Simulation summary

Calculations on NbTaO₅ (Pmn2₁, No. 31) with r2SCAN yield a calculated band gap of 2.47 eV.

Calculations on SrLa4HgSe8 (I-4) with HSE03 yield a calculated smallest direct gap of 0.969 eV.

Calculations on GeSi11 (Cm) (+2.4% biaxial strain in the (001) plane) with PBE yield a calculated band gap of 0.29 eV.

Calculations on ZnSiCS (P3m1, No. 156) with PBEsol yield a volume of 13.8 Å³/atom.

With PBE, we obtain for La₂S₂Te (P3̄m1, No. 164) a formation energy of -2.05 eV/atom.

With PBE0@PBE, we obtain for ordered Si₀.₅Ge₀.₅ (P6₃/mmc, No. 194) (uniaxial [112̄0] strain of -2.4%) a calculated band gap of 1.33 eV. Measurements on Si0.5Ge0.5 (alloy, amorphous) find an optical gap of 1.43 eV (film, hydrogenated a-Si,Ge:H, about 50 at.% Ge, magnetron sputtered, Tauc plot).

With r2SCAN, we obtain for ordered Sr₀.₂₅Ca₀.₇₅Si₂ (C222, No. 21) (uniaxial [010] strain of -2.4%) a density of states within about 0.4 eV of the Fermi level of 0.270 states/eV per atom and a uniaxial stress, positive in tension of -3.645 GPa.

Calculations on Cu₂GeO₄ (I4̄2m, No. 121) (using the Cu₂SiO₄ cell parameters) with HSE06 yield a calculated band gap of 0.00 eV.

With PBE, we obtain for orthorhombic MgSiN₂ a static dielectric constant of 8.8. In the lab, it shows a static permittivity of 9.5 (powder).

With PBE, we obtain for InMg₆LiO₈ (P4/mmm, No. 123) (under biaxial strain of +1.5% in the (110) plane) an energy relative to the unstrained cell of 4.138 meV/atom and a mean in-plane stress, positive in tension of 4.598 GPa.

With PBE, we obtain for GaIn₂ScO₆ (R3, No. 146) a hole mass (harmonic mean over directions) of 2.040 m_e, a shear modulus (Hill average) of 66.54 GPa, a Young's modulus (Hill average) of 175.8 GPa, an elastic constant C11 of 282.3 GPa and an elastic constant C12 of 140.9 GPa.

With PBE, we obtain for GeZnO₂ (P4/nmm, No. 129) (remark: doubtful: it includes the strain energy of another functional's geometry) a formation energy of -1.02 eV/atom.